First-principles data

monoclinic Ti₂GaSeS₂ (100) surface (C2), slab thickness = 7.1 Å; PBEsol; surface energy 0.62 J/m²
MgCd2Zn3O6 (P31m); r2SCAN+D3(BJ)-ATM; bulk modulus 130 GPa
rhombohedral PbCdSSe (11-20) surface (R3m), slab thickness = 6.3 Å; PET-MAD-S 1.6 (machine-learned potential); surface energy 0.35 J/m²
wurtzite magnesium telluride (10-10) surface (P6₃mc), slab thickness = 16.0 Å; PBE+D3; ionization energy 5.99 eV
orthorhombic HfTiCSi (Pmc2₁), S_C defect, site fraction 1/8; PET-OMat-S (machine-learned potential); substitution energy -0.43 eV
CsCl-type PdAl (110) surface, slab thickness = 10.9 Å; RPBE; calculated band gap 0.00 eV
MnNi2Ge2 (Cmcm), (001) surface, 9.9 Å film; PBEsol; magnetic moment 0.65 μB per atom
hexagonal BP (boron phosphide) (P6₃/mmc), 2D slab, 4-layer slab; rVV10; electron affinity 5.00 eV
trigonal InGaPAs (11-20) surface (P3m1), slab thickness = 6.2 Å; PBE; calculated band gap 1.07 eV
trigonal ScAl₃N₄ (11-20) surface (P3m1), slab thickness = 8.0 Å; vdW-DF-cx (remark: doubtful: it includes the strain energy of another functional's geometry); surface energy 2.16 J/m²
monoclinic Ga₅Sb₄As (Cm); revPBE; calculated band gap 0.00 eV; vs experimental value: GaAs0.2Sb0.8 (alloy, F-43m): band gap = 0.68 eV (polycrystal, 300 K, optical)
orthorhombic CoNiSi₄ (Pmmn); PBE; volume 13.0 Å³ per atom
monoclinic GeSn₄ (C2/m), Al_Sn defect (site 3 of 4), site fraction 1/24; PBEsol; lattice constant a 7.759 Å; lattice constant b 4.483 Å; lattice constant c 18.58 Å; mean distance from the doped site to its 4 nearest neighbours 2.658 Å; change in volume per atom -1.298 %
In3GaSe3S (P3m1), neutral Ga vacancy, 32-atom cell; PBE+D3(BJ); largest spin moment on one atom 0.076 μB
monoclinic Sn₃GeO₈ (P2/m), V_O⁰ defect (site 2 of 4), pure-element reservoirs, 24-atom supercell; SevenNet-l3i5+D3(BJ) (machine-learned potential); formation energy 4.14 eV
SnSe2 (Fd-3m); PBE; longitudinal speed of sound in a polycrystal 3.205 km/s; transverse speed of sound in a polycrystal 1.870 km/s; elastic Debye temperature 202.9 K; vs experimental value: SnSe2 (1T, CdI2-type, P-3m1): Debye temperature = 180 K (powder, calorimetric, low-temperature heat capacity)